Calculated properties

w-boron nitride by PET-OMAD-S (machine-learned potential) => lattice thermal conductivity (κxx + κyy + κzz)/3 at 300 K 676.5 W/(m K), phonon thermal conductivity perpendicular to the c-axis at 300 K 693.8 W/(m K), lattice contribution to the c-axis thermal conductivity at 300 K 641.8 W/(m K), mean κ_lat of the monoisotopic crystal at T = 300 K 1187 W/(m K) [experiment: BN (P63/mmc): thermal conductivity 390 W/(m K) (polycrystal, in the basal plane, 295 K, steady state), thermal conductivity 4.8 W/(m K) (along c, 295 K, time-domain thermoreflectance); BN (cubic, F-43m): thermal conductivity 749 W/(m K) (300 K)]
wurtzite ZnTe (space group P63mc) by PET-OMAD-S (machine-learned potential) => lattice thermal conductivity (κxx + κyy + κzz)/3 at 300 K 17.14 W/(m K), phonon thermal conductivity perpendicular to the c-axis at 300 K 16.41 W/(m K), lattice contribution to the c-axis thermal conductivity at 300 K 18.60 W/(m K), mean κ_lat of the monoisotopic crystal at T = 300 K 17.78 W/(m K) [experiment: ZnTe (F-43m): thermal conductivity 18 W/(m K) (300 K); ZnTe (cubic, F-43m): thermal conductivity 0.18 W/(cm K) (300 K)]
delafossite ScCuO2 (space group R-3m, #166), +2% (10-10) biaxial strain by GGA-PBEsol (remark: doubtful) => lattice thermal conductivity (κxx + κyy + κzz)/3 at 300 K 19.38 W/(m K), lattice contribution to the c-axis thermal conductivity at 300 K 27.29 W/(m K), mean κ_lat of the monoisotopic crystal at T = 300 K 19.74 W/(m K)
zinc-blende ZnS (space group F-43m), +1.5% biaxial strain in the (001) plane by PET-OMat-S (machine-learned potential) => lattice thermal conductivity (κxx + κyy + κzz)/3 at 300 K 29.40 W/(m K), phonon thermal conductivity perpendicular to the c-axis at 300 K 28.86 W/(m K), lattice contribution to the c-axis thermal conductivity at 300 K 30.46 W/(m K), mean κ_lat of the monoisotopic crystal at T = 300 K 31.76 W/(m K) [experiment: unstrained ZnS (F-43m): thermal conductivity 27 W/(m K) (m-ZnS grade); unstrained ZnS (zincblende, F-43m): thermal conductivity 26.4 W/(m K) (273 K, natural mineral), thermal conductivity 0.26 W/(cm K) (300 K)]
zincblende cadmium(II) selenide (space group F-43m, #216), +1.6% (001) biaxial strain by PET-MAD-S 1.6 (machine-learned potential) => lattice thermal conductivity (κxx + κyy + κzz)/3 at 300 K 9.582 W/(m K), phonon thermal conductivity perpendicular to the c-axis at 300 K 9.666 W/(m K), lattice contribution to the c-axis thermal conductivity at 300 K 9.415 W/(m K), mean κ_lat of the monoisotopic crystal at T = 300 K 9.852 W/(m K) [experiment: unstrained CdSe (P63mc): thermal conductivity 9 W/(m K) (295 K); unstrained CdSe (hexagonal, P63mc): thermal conductivity 6.9 W/(m K) (single crystal, along c); unstrained CdSe (hexagonal, point group 6mm, P63mc): thermal conductivity 6.2 W/(m K) (single crystal, in the basal plane, 293 K)]
rutile tin(IV) oxide (space group P4_2/mnm, #136), +1.5% (001) biaxial strain by PET-OMat-S (machine-learned potential) => lattice thermal conductivity (κxx + κyy + κzz)/3 at 300 K 32.56 W/(m K), phonon thermal conductivity perpendicular to the c-axis at 300 K 24.85 W/(m K), lattice contribution to the c-axis thermal conductivity at 300 K 47.97 W/(m K), mean κ_lat of the monoisotopic crystal at T = 300 K 34.25 W/(m K) [experiment: unstrained SnO2 (P42/mnm): thermal conductivity 0.295 W/(cm K) (ceramic, 338.2 K, 98 wt% SnO2, bulk density 6.5 g/cm3), thermal conductivity 98 W/(m K) (along c, 300 K); unstrained SnO2 (rutile, P42/mnm): thermal conductivity 55 W/(m K) (in the basal plane)]
cubic perovskite CsCaF3 (space group Pm-3m) by PET-OMat-S (machine-learned potential) => lattice thermal conductivity (κxx + κyy + κzz)/3 at 300 K 2.667 W/(m K), mean κ_lat of the monoisotopic crystal at T = 300 K 2.680 W/(m K)
zinc-blende InP (space group F-43m), -1.5% uniaxial strain along [001] by PET-OMat-S (machine-learned potential) => lattice thermal conductivity (κxx + κyy + κzz)/3 at 300 K 66.54 W/(m K), phonon thermal conductivity perpendicular to the c-axis at 300 K 66.06 W/(m K), lattice contribution to the c-axis thermal conductivity at 300 K 67.50 W/(m K), mean κ_lat of the monoisotopic crystal at T = 300 K 67.13 W/(m K) [experiment: unstrained InP (F-43m): thermal conductivity 68 W/(m K) (300 K, handbook value); unstrained InP (cubic, F-43m): thermal conductivity 68 W/(m K) (300 K); unstrained InP (zincblende, F-43m): thermal conductivity 0.7 W/(cm K) (300 K)]